Computed values

[DFT (LDA)] GaAl3P4 (space group P-43m): volume = 20.1 Å³ per atom
[PET-MAD-S 1.6 (machine-learned potential)] Sn2GeSi (space group R3m): lowest optical phonon at the zone centre (negative if imaginary) = 33.48 cm⁻¹
[PET-OMat-S (machine-learned potential)] Ir-Co-Ru compound Ir3Co4Ru (space group Cm, no. 8): lowest optical phonon at the zone centre (negative if imaginary) = 82.19 cm⁻¹
[hybrid DFT (HSE06)] InGa4P2As3 (space group Imm2, no. 44), (001)-plane biaxial strain: -3%: calculated band gap = 1.60 eV
[rev-vdW-DF2] SnAsS3 (space group R-3, no. 148), cell parameters taken from SnPS3: mean electron mass = 0.41 electron masses
[EAM (force field)] Mo-Pt-Ni compound MoPt3Ni (space group C2/c, no. 15): volume = 14.3 Å³ per atom
[r2SCAN+SOC] AgAuGa2S8 (silver gold gallium sulfide) (space group P-1, no. 2): density of states within about 0.4 eV of the Fermi level = 0.350 states/eV per atom
[PBEsol+D3] Rb2MgCdF6 (rubidium magnesium cadmium fluoride) (space group Fm-3m, no. 225), (001)-plane biaxial strain: +1%: mean electron mass = 0.50 electron masses
[r2SCAN+SOC] Sr2Pt3ZnSb4 (strontium platinum zinc antimonide) (space group P-4m2, no. 115): calculated band gap = 0.00 eV
[DFT (PBEsol)] ZnGeP2 (space group Pmm2, no. 25): volume = 19.7 Å³ per atom [measured: ZnGeP2 (I-42d): volume = 20.05 Å³/atom (diffraction)]
[HSE06+BSE] tetragonal SrHfO3 (space group I4/mcm, no. 140): binding energy of the lowest direct exciton = 0.626 eV, refractive index at 589 nm with excitons = 2.050
[DFT (PBEsol)] BaLaTi2N5 (barium lanthanum titanium nitride) (space group P4/mmm, no. 123): elastic constant C33 = 231.7 GPa, elastic constant C44 = 79.59 GPa, Poisson's ratio (Hill average) = 0.312, longitudinal speed of sound in a polycrystal = 6.532 km/s, transverse speed of sound in a polycrystal = 3.413 km/s, elastic Debye temperature = 472.6 K
[PET-MAD-S 1.6 (machine-learned potential)] Hf-Zn-Al compound Hf5Zn2Al (space group I4/mmm, no. 139): lowest optical phonon at the zone centre (negative if imaginary) = 88.84 cm⁻¹
[optPBE-vdW] LaVS4 (space group I41/a): energy of formation = -1.44 eV per atom
[BEEF-vdW] Ni-Au compound NiAu8 (space group I4/mmm, no. 139): density of states within about 0.2 eV of the Fermi level = 0.381 states/eV per atom
[LAK] TlKIn2O2 (thallium potassium indium oxide) (space group Cm, no. 8): density of states within about 0.2 eV of the Fermi level = 0.082 states/eV per atom
[DFT (PBEsol)] Ti2TaVN2 (titanium tantalum vanadium nitride) (space group P4mm, no. 99), (100)-plane biaxial strain: -1.5%: reflectance at 589 nm = 55.28 %, refractive index at 589 nm = 2.824, refractive index at 193 nm = 1.601
[PET-OMat-S (machine-learned potential)] Mn-Co-Al compound Mn2CoAl3 (space group P4/mmm, no. 123): shear modulus (Hill average) = 91.58 GPa, Young's modulus (Hill average) = 228.4 GPa, elastic constant C11 = 307.2 GPa, elastic constant C12 = 73.98 GPa, elastic constant C13 = 111.9 GPa, elastic constant C33 = 174.5 GPa
[HISS] BaGa2Se2Te2 (space group Cccm): volume = 32.7 Å³ per atom
[GW (G0W0@PBE)] MgCd2Cl6 (magnesium cadmium chloride) (space group C2/m, no. 12): calculated smallest direct gap = 5.913 eV
[DFT (r2SCAN)] Ca2TiO4 (calcium titanium oxide) (space group P4122, no. 91) (remark: doubtful): hole mass (harmonic mean over directions) = 2.175 m_e
[mBJ] MnPtO4 (manganese platinum oxide) (space group C2/m, no. 12): net moment = 0.50 μB per atom
[DFT (PBEsol)] ScRhPtSn (space group I-4m2), +4.5% biaxial strain in the (110) plane: volume = 17.7 Å³ per atom
[HSE06+D3(BJ)] C22H24S4 (space group P-1, no. 2) (remark: doubtful: the cell isn't fully relaxed): mean electron mass = 6.58 electron masses
[DFT (PBEsol)] CaYSe2 (calcium yttrium selenide) (space group R-3m, no. 166), (0001)-plane biaxial strain: +4.5%: density of states within about 0.2 eV of the Fermi level = 0.427 states/eV per atom, mean Fermi velocity = 5.619 10⁵ m/s, energy relative to the unstrained cell = 29.54 meV/atom, mean in-plane stress, positive in tension = 4.301 GPa
[r2SCAN+D3(BJ)] C6H11NO2 (space group P-1), +1.5% uniaxial strain along [010], other dimensions held (remark: doubtful: a label or description may not fit the structure that was computed): hole mass (harmonic mean over directions) = 4.434 m_e, uniaxial stress, positive in tension = 0.305 GPa
[PET-MAD-S 1.6 (machine-learned potential)] W2O5 (space group C2/c), -1% biaxial strain in the (001) plane: energy relative to the unstrained cell = 3.019 meV/atom, mean in-plane stress, positive in tension = -3.739 GPa
[r2SCAN+rVV10+SOC] Mo2IrAg2Pt3 (space group Pmm2), -2% uniaxial strain along [001]: calculated band gap = 0.00 eV
[rVV10] MnTaSe3 (manganese tantalum selenide) (space group P21/m, no. 11): volume = 21.3 Å³ per atom
[BEEF-vdW] Sc3In3SnSe8 (space group R-3m): volume = 28.3 Å³ per atom
[HSE06+D3] SiBr3At (space group Pmn21): volume = 41.9 Å³ per atom
[SevenNet-l3i5 (machine-learned potential)] Li5AgSe4 (lithium silver selenide) (space group C2/m, no. 12): bulk modulus = 26 GPa